DFT results

cadmium fluoride (CdF2), 2D sheet, uniaxial strain of +1.6% parallel to the shortest primitive vector | r²SCAN (remark: doubtful) | m_h* (harmonic average over directions) 1.984 m_e
CoAg (R-3m), at 3 GPa | GGA-PBEsol | magnetic moment per atom 0.9 μ_B/atom
wurtzite AlSb (P63mc) | revPBE | Voigt–Reuss–Hill shear modulus 29.31 GPa | Hill Young's modulus E_H 72.99 GPa | single-crystal elastic constant C11 90.33 GPa | single-crystal elastic constant C12 30.47 GPa | single-crystal elastic constant C13 21.30 GPa [experiment: AlSb (F-43m): shear modulus = 31.9 GPa, Young's modulus = 83 GPa (polycrystal, 298 K)]
CsCuSe2 (Cmcm, no. 63) | GGA-PBEsol | volume 38 Å³/atom
TaMoN (P4/nmm) | r²SCAN (remark: doubtful: it includes the strain energy of another functional's geometry) | E_form -0.9 eV atom⁻¹
IrCoNi2Al4 (Pmmm) | GGA-PBEsol | calculated band gap E_g 0.0 eV
Sn2GeTe3 (P-3m1, no. 164), shear strain of +3.6% between the [1-100] and [0001] directions | optB88-vdW | energy difference ΔE with respect to the unstrained lattice 5.728 meV atom⁻¹ | shearing stress (τ) 1.586 GPa
titanium orthosilicate (TiSiO4) (F-43m, no. 216) | LDA | calculated band gap E_g 4.2 eV
Cd4Hg2SeS5 (P3m1, no. 156), +3% isotropic strain within the (11-20) plane | GGA-PBE | volume 28 Å³/atom
Mg3Sn3S5Se (P3m1, no. 156) | HSE06@PBE | calculated band gap E_g 0.4 eV
CoNiGeSi (Pm, no. 6), uniaxially strained by +2% along [001] | MACE-MPA-0 (machine-learned potential) | volume 13 Å³/atom
Pb2RuNbO6 (P4/mmm) | GGA-PBE | magnetic moment per atom 0.1 μ_B/atom
zinc-blende gallium nitride (F-43m, no. 216), uniaxially strained by +1.5% along [001] | GGA-PBE | m_h* (harmonic average over directions) 0.334 m_e | energy difference ΔE with respect to the unstrained lattice 1.354 meV atom⁻¹ | uniaxial stress σ (positive in tension) 2.555 GPa [experiment: unstrained GaN (phase not stated): hole mass = 0.6 m_e (4 K)]
Sr3Ca3Au2ZnHg (Amm2, no. 38), +2.4% isotropic strain within the (001) plane | PET-OMAD-S (machine-learned potential) | energy difference ΔE with respect to the unstrained lattice 4.976 meV atom⁻¹ | mean in-plane stress (negative in compression) 1.076 GPa
tin monoxide (SnO) (Cmce, no. 64) | rev-vdW-DF2 | unit-cell parameter a 4.600 Å | cell parameter along the b axis 5.156 Å | lattice parameter c 12.13 Å | mass per unit volume 6.220 g/cm³ | average nearest-neighbor distance 2.162 Å [experiment: SnO (P4/nmm): density = 6.45 g/cm³ (given as specific gravity)]
GaAlNSb (P3m1, no. 156), lattice fixed to that of GaAlNAs | LDA | mean density of states in a window of roughly ±0.2 eV centred on E_F 0.322 states/eV per atom | ⟨v_F⟩ 5.285 10⁵ m/s